Computed values

At the DFT-PBEsol level, the (010) surface of TiPdSi2 (Pmc21) (9.5 Å film) shows a work function of 4.71 eV. According to DFT-PBE, the (101) face of barium ruthenium phosphide BaRu2P2 (No. 139) (11.4-Å-thick slab) has a work function of 4.22 eV. According to DFT-PBEsol, As substituting for S (4-fold site) in a sheet of SrBiS2F (12.5% As) (remark: doubtful) has a work function of 5.32 eV. According to DFT (LDA), the (11-20) face of Mg-Ag compound MgAg (No. 166) (6.0-Å-thick slab) has a work function of 3.79 eV. At the DFT-PBE level, a delafossite InCuO2(10-10) slab (5.8-Å-thick slab) shows a work function of 5.50 eV. According to DFT-PBEsol, the (11-20) surface of Pt2Ni2GeSi (P3m1) (3.9 Å film) has a work function of 5.05 eV. At the DFT-PBEsol level, the (010) face of hafnium zirconium carbide Hf3Zr2C5 (No. 71) (4.6-Å-thick slab) (remark: doubtful) shows a work function of 3.10 eV. According to PBE+D3(BJ), a sheet of TaMoAs2I2 (Cm) (2 layers) (remark: doubtful) has a work function of 3.25 eV. According to DFT-r2SCAN, a B2AsSb(11-20) slab (No. 160) (5.3-Å-thick slab) has a work function of 5.51 eV. At the RPBE level, a (110)-cut slab of hafnium nickel silicide HfNiSi (approximately 10 Å thick, indexed in the unit cell of the ordered structure) shows a work function of 3.91 eV. According to DFT-PBE, the (110) face of Co-Ni-Al compound CoNiAl2 (No. 25) (6.5-Å-thick slab) has a work function of 4.55 eV. According to DFT (LDA), a rock-salt ZrN(001) slab (No. 225) (11.4-Å-thick slab) has a work function of 2.47 eV. When ZrN (Fm-3m) is measured, the work function is 3.9 eV. According to DFT-PBE, the (001) surface of LiCoAs (P4/nmm) (18.2 Å film) has a work function of 2.91 eV. At the DFT-PBE level, the (010) face of platinum nickel silicide PtNiSi2 (No. 31) (16.2-Å-thick slab) shows a work function of 4.88 eV. At the DFT-PBEsol level, the (100) face of barium silver nickel phosphide BaAgNiP2 (No. 119) (6.2-Å-thick slab) shows a work function of 3.30 eV. At the DFT-r2SCAN level, a (0001)-cut slab of Ru (about 13 Å thick, with platinum in place of the outermost ruthenium) shows a work function of 5.48 eV. According to DFT-PBEsol, the (110) face of Ru-Rh-Co compound RuRh2Co2 (No. 139) (5.6-Å-thick slab) has a work function of 4.99 eV. According to DFT-r2SCAN, the (100) surface of Cu3Al (Pmmn) (8.5 Å film) has a work function of 4.86 eV. According to DFT-PBEsol, a B2 MnNi(110) slab (No. 221) (12.2-Å-thick slab) has a work function of 4.70 eV. According to vdW-DF-C09, the (010) surface of ReCoP (Pnma) (3.8 Å film) has a work function of 5.13 eV. At the PBE+D3 level, the (001) surface of Hg2P3Cl (C2/c) (15.0 Å film) shows a work function of 5.34 eV. At the DFT-PBEsol level, a TiGeSi(110) slab (No. 43) (10.6-Å-thick slab) shows a work function of 4.31 eV. At the DFT-r2SCAN level, the (100) surface of TaWGe2Si2 (C2/m) (4.1 Å film) shows a work function of 4.49 eV. According to DFT-PBEsol, a PdPtSbBi(11-20) slab (No. 156) (4.2-Å-thick slab) has a work function of 3.89 eV. According to r2SCAN+rVV10, a C11b CuHf2(110) slab (4.4-Å-thick slab) has a work function of 4.23 eV. At the DFT-PBE level, the (001) surface of NbH (I4/mmm) (5.9 Å film) shows a work function of 3.80 eV. At the DFT-PBE level, the (100) surface of TiTaSi2 (Immm) (7.1 Å film) shows a work function of 4.04 eV. At the vdW-DF2 level, a 2D sheet of C (No. 69) (N = 2 layers) shows a work function of 4.66 eV. Experimentally, C (monolayer graphene, P63/mmc) has a work function of 4.62 eV (monolayer, photoemission low kinetic energy cutoff). According to DFT-PBEsol, the (010) face of tantalum tungsten molybdenum phosphide TaWMoP3 (No. 38) (4.9-Å-thick slab) has a work function of 4.61 eV. At the DFT-HSE06 level, a (100)-cut slab of tin oxide SnO2 (about 11 Å thick, with selenium in place of the outermost oxygen) (remark: doubtful) shows a work function of 4.98 eV. At the DFT-PBEsol level, the (110) face of cobalt zinc germanide Co2ZnGe (No. 225) (4.0-Å-thick slab) shows a work function of 4.84 eV. According to DFT (LDA), the (100) face of yttrium aluminum germanide YAlGe (No. 63) (6.1-Å-thick slab) has a work function of 3.72 eV.